First-principles data

Formula  Space group  Method  Result  experimental value
Bi1 Mg2 O6 V1  Pnma, orthorhombic  HSE06  unit cell dimension a 12.333 Å; b 5.441 Å; unit cell dimension c 7.909 Å  -
η-AuSn4  Ccce, orthorhombic  SCAN  unit cell dimension a 6.498 Å; b 11.855 Å; unit cell dimension c 6.513 Å  a = 6.516 Å (298 K, Bond X-ray diffractometry, on the paper's own axes)
Cs1 Hg1 Se3 Y1  Cmcm, orthorhombic  B3LYP  unit cell dimension a 4.371 Å; b 16.638 Å; unit cell dimension c 11.340 Å  a = 4.223, b = 15.839, c = 10.997 Å (153 K, diffraction, on the paper's own axes)
P2Se5  P21/c  PBE+D3  unit cell dimension a 6.885 Å; b 19.843 Å; unit cell dimension c 5.551 Å; angle between the a and c axes 113.29 °  -
B4 W1  P6_3/mmc, hexagonal  BLYP  unit cell dimension a 2.992 Å; unit cell dimension c 11.036 Å  -
CeIn3  Pm-3m  PBE+D3  unit cell dimension a 4.646 Å  a = 4.69 Å (single crystal, powder X-ray diffraction)
tetragonal FeTe  -  vdW-DF3-opt2  unit cell dimension a 3.613 Å; unit cell dimension c 6.434 Å  a = 3.81, c = 6.276 Å (powder X-ray diffraction)
rhombohedral GeTe  -  revPBE  unit cell dimension a 4.250 Å; unit cell dimension c 11.202 Å  a = 4.16, c = 10.677 Å (powder XRD)
tetragonal Pb3O4  -  optB86b-vdW  unit cell dimension a 8.875 Å; unit cell dimension c 6.705 Å  a = 8.815, c = 6.563 Å (tetragonal)
Ba1 Ga4 Se7  Pc, monoclinic  B3LYP  unit cell dimension a 7.833 Å; b 6.765 Å; unit cell dimension c 15.317 Å; angle between the a and c axes 120.65 °  a = 7.625, b = 6.511, c = 14.702 Å (X-ray diffraction, on the paper's own axes)
B11 ZrAg  P4/nmm  RPBE  unit cell dimension a 3.524 Å; unit cell dimension c 6.719 Å  a = 3.471, c = 6.603 Å (B11)
wurtzite-derived ZnSiN2  -  LDA  unit cell dimension a 5.195 Å; b 6.171 Å; unit cell dimension c 4.983 Å  a = 5.246, b = 6.28, c = 5.022 Å (powder XRD, on the paper's own axes)
Cu3 Sb1 Se3  Pnma, orthorhombic  r²SCAN0  unit cell dimension a 8.026 Å; b 10.608 Å; unit cell dimension c 6.894 Å  a = 7.987, b = 10.614, c = 6.837 Å (diffraction, on the paper's own axes)
1T-PtS2  -  r²SCAN+D3  unit cell dimension a 3.552 Å; unit cell dimension c 5.088 Å  a = 3.537 Å (CdI2 type)
chalcopyrite CuInSe2  I-42d, tetragonal  r²SCAN+D3  unit cell dimension a 5.771 Å; unit cell dimension c 11.609 Å  a = 5.782 Å (chalcopyrite)
Bi1 Te2 Tl1  R-3m, rhombohedral  LDA  unit cell dimension a 4.464 Å; unit cell dimension c 22.648 Å  a = 4.526, c = 23.116 Å (CsCl2I type)
Ba3Ta2Se9  P21/c  PBE0  unit cell dimension a 7.405 Å; b 12.546 Å; unit cell dimension c 17.809 Å; angle between the a and c axes 97.40 °  a = 7.358, b = 12.374, c = 17.593 Å (monoclinic Ba3TM2Se9 type, 273 K, single-crystal XRD, on the paper's own axes)
3R-CuAlO2  -  PBE+D3  unit cell dimension a 2.851 Å; unit cell dimension c 17.020 Å  a = 2.87, c = 16.98 Å (CsCl2I type)
AlB2-type TiB2  -  revPBE+D3  unit cell dimension a 2.989 Å; unit cell dimension c 3.157 Å  a = 3.03, c = 3.22 Å (hexagonal)
Bi4 Ge1 Te7  P-3m1, trigonal  PBE  unit cell dimension a 4.411 Å; unit cell dimension c 24.998 Å  a = 4.356, c = 23.928 Å (trigonal, XRD)
GaCl3  C2/m  vdW-DF-cx  unit cell dimension a 12.127 Å; b 6.945 Å; unit cell dimension c 7.142 Å; angle between the a and c axes 126.23 °  -
B4 Be4 Na2 O11  P1, triclinic  r²SCAN  unit cell dimension a 8.833 Å; b 12.730 Å; unit cell dimension c 15.227 Å; lattice angle α 90.00 °; angle between the a and c axes 89.98 °; interaxial angle gamma 69.61 °  -
Ag1 Rb2 S4 V1  Fddd, orthorhombic  vdW-DF2  unit cell dimension a 6.055 Å; b 13.660 Å; unit cell dimension c 23.453 Å  a = 5.82, b = 13.359, c = 23.184 Å (diffraction, on the paper's own axes)
alpha-VIr  Cmmm  vdW-DF3-opt2  unit cell dimension a 5.787 Å; b 6.710 Å; unit cell dimension c 2.795 Å  a = 5.791, b = 6.756, c = 2.796 Å (diffraction, on the paper's own axes)
Rh3 Th1  Pm-3m, cubic  HSE06  unit cell dimension a 4.079 Å  a = 4.139 Å (diffraction)
t-ZrO2  -  PBE+D3  unit cell dimension a 3.601 Å; unit cell dimension c 5.223 Å  a = 5.11 Å (tetragonal, face-centred fluorite-type cell)
BaZnF4  Cmc21  r²SCAN+rVV10  unit cell dimension a 4.214 Å; b 14.315 Å; unit cell dimension c 5.762 Å  a = 4.19, b = 14.518, c = 5.836 Å (50 K, diffraction, on the paper's own axes)
ZrB12  Fm-3m  PBE+D3  unit cell dimension a 7.344 Å  a = 7.408 Å (cubic)
Mg1 O1  -  r²SCAN0  unit cell dimension a 4.175 Å  a = 4.211 Å (periclase, powder, from sulfate calcined at 1200-1500 C, 30 nm crystallites)
chalcopyrite MgSiP2  I-42d, tetragonal  SCAN  unit cell dimension a 5.701 Å; unit cell dimension c 10.188 Å  a = 5.72, c = 10.12 Å (chalcopyrite, 298 K)
antiperovskite MgNi3C  -  vdW-DF3-opt2  unit cell dimension a 3.797 Å  a = 3.811 Å (cubic antiperovskite)
hcp Co  P6_3/mmc, hexagonal  r²SCAN  unit cell dimension a 2.467 Å; unit cell dimension c 4.017 Å  a = 2.51, c = 4.09 Å